Crystal & Symmetry & Case & Theory & Remark & Result & measured \\
\hline
Ca3ZnS4 & Pm-3m & - & PBEsol & - & longitudinal acoustic velocity (polycrystalline average) 6.183 km/s; transverse wave speed c_T in a polycrystalline solid 3.588 km/s; θ_D from the mean sound velocity 429.6 K & - \\
Pt3Fe2Ni & Pmm2 & - & PBEsol & - & calculated density 15.77 g/cm3; avg. NN distance r_NN 2.578 Å; unit-cell parameter a 2.680 Å; lattice parameter b 3.643 Å; unit-cell edge length c 8.151 Å; average nearest-neighbor distance at the 12-coordinate Pt site 2.680 Å & - \\
InGaAl2Se6 & R3 & - & MACE-MPA-0+D3(BJ) (machine-learned potential) & without LO-TO splitting & highest phonon wavenumber at q = 0 (without LO–TO splitting) 275 1/cm & - \\
rock-salt zirconium monocarbide & - & at 10 GPa & PBEsol & - & V/N 12.3 Å³ per atom & ZrC (Fm-3m) at ambient pressure: volume = 12.98 Å³/atom (298 K, diffraction) \\
AuTe2I & Pmma & - & PBE & - & V/N 32.4 Å³ per atom & volume = 30.24 Å³/atom (diffraction) \\
Ge (germanium) & Cmcm & - & PBEsol & - & θ_D from the mean sound velocity 313.3 K & Ge (Fd-3m): Debye temperature = 374 K \\
Co3Cu & Cmmm & - & EAM (force field) & - & V/N 11.3 Å³ per atom & - \\
GeSiO4 & Cmmm & (001)-plane biaxial strain: +3%, cell clamped out of plane & GW (G₀W₀@PBE) & - & calculated bandgap 4.74 eV & - \\
TiP (titanium monophosphide) & P63/mmc & - & AM05 & - & magnetic moment per atom 0.00 μ_B/atom & - \\
Sn3N4 (tin(IV) nitride) & P63/m & at 20 GPa, starting from the P63/m structure & r2SCANh & - & calculated bandgap 1.96 eV & Sn3N4 (γ, spinel, Fd-3m) at ambient pressure: band gap = 1.6 eV (direct, approximate) \\
WReSe4 & P-6m2 & - & PBE+D3(BJ) & - & E_form -0.31 eV per atom & - \\
YSc4N5 & I4/mmm & - & r²SCAN & - & V/N 12.1 Å³ per atom & - \\
gamma-zirconium monohydride & - & at 12 GPa & PBEsol & - & V/N 11.7 Å³ per atom & ZrH (P42/mmc) at ambient pressure: volume = 13.01 Å³/atom (diffraction) \\
Y2HfTiO7 & Cm & - & r²SCAN & - & calculated minimum direct energy gap 3.184 eV & - \\
BiSbSe2Te & - & two-dimensional (2D) nanosheet, strained +1% along both in-plane axes & PBEsol & - & ΔE vs. the undeformed cell 1.263 meV per atom; average in-plane stress σ_2D (+ tensile, − compressive) 0.786 N/m & - \\
InAlP2 & P-4m2 & - & RPBE & - & V/N 24.0 Å³ per atom & - \\
Ga2TeSe & R3m & - & PBE+D3(BJ) & - & V/N 27.3 Å³ per atom & - \\
Cd5HgS5Se & P3m1 & at 0.5 GPa & r²SCAN & - & calculated bandgap 0.84 eV & - \\
Sr2MnOsO6 & P4/mmm & - & PET-OMat-S (machine-learned potential) & - & lowest q = 0 optical phonon frequency ν_opt (minus sign if imaginary) -119.1 1/cm & - \\
SrNbO3 & Pm-3m & - & LDA & - & V/N 12.7 Å³ per atom & SrNbO3 (Pnma): volume = 13.07 Å³/atom (diffraction) \\
Fe4Co2PtNi & C2/m & biaxially strained by -1% in the (001) plane & PBE & - & DOS near E_F (about ±0.2 eV) 0.868 states/eV per atom; spin polarization P close to the Fermi level -58.89 %; highest spin magnetic moment among all atomic sites 2.646 μ_B; ΔE vs. the undeformed cell 3.327 meV per atom; half-trace of the in-plane stress tensor (compression negative) -4.339 GPa & - \\
ScTlS2 & P63/mmc & shear strain of +1.8% between the [0001] and [1-100] directions & HSE06 & - & calculated minimum direct energy gap 2.680 eV & - \\
Li2TaNbO6 & R3 & -1.5% biaxial strain in the (0001) plane & PBE & - & ε_zz (z normal to the (0001) plane) 0.464 % & - \\
In3AsSb2 & I-4m2 & - & PET-MAD-S 1.6 (machine-learned potential) & without LO-TO splitting & highest phonon wavenumber at q = 0 (without LO–TO splitting) 196 1/cm & - \\
LN-type zinc metastannate & - & -2% axial strain in the [11-20] direction & PBEsol & - & average electron effective mass 0.19 m₀ & - \\
Ti3Nb & Amm2 & - & PET-OMAD-S (machine-learned potential) & - & energy relative to the Pm-3m phase -49.68 meV per atom & - \\
ZrMoMn2Ru4 & R-3m & +0.75% biaxial strain in the (0001) plane & PBEsol & - & V/N 14.6 Å³ per atom & - \\
SiGe5N8 & Pm & +1.5% axial strain along [001] at fixed cross-section & HSE06@PBE & - & calculated minimum direct energy gap 3.835 eV & - \\
Sc4IrCuAl2 & R-3m & biaxially strained by -1% in the (0001) plane & PBEsol & - & DOS near E_F (about ±0.2 eV) 0.608 states/eV per atom & - \\
ScAl2N3 & P3m1 & - & PBEsol & - & lowest q = 0 optical phonon frequency ν_opt (minus sign if imaginary) 118.1 1/cm; one-third of the trace of the high-frequency dielectric tensor 5.638 & - \\
InAl5N6 & P3m1 & biaxially strained by -1.6% in the (0001) plane & PET-OMAD-S (machine-learned potential) & - & V/N 11.0 Å³ per atom & - \\
Ti3MoSi3Ge & Pm & biaxially strained by +3% in the (001) plane & PBE & - & largest Mo–ligand distance in the first coordination shell 2.834 Å; ε_zz (z normal to the (001) plane) -3.104 % & - \\